- Zr2CO (P6_3/mmc): DFT-PBEsol volume 12.5 Å³/atom
- lithium hydroxide (P4/nmm), (001) biaxial strain, ε = -1%: PET-OMat-S+D3(BJ) (machine-learned potential) volume 8.3 Å³/atom [expt.: unstrained LiOH (P4/nmm): volume = 9.08 Å³/atom (diffraction)]
- Sn2SiGeSe8 (P-1), at 2 GPa: DFT-PBEsol volume 23.4 Å³/atom
- In2GaAlSe6 (R3): DFT-PBEsol volume 23.1 Å³/atom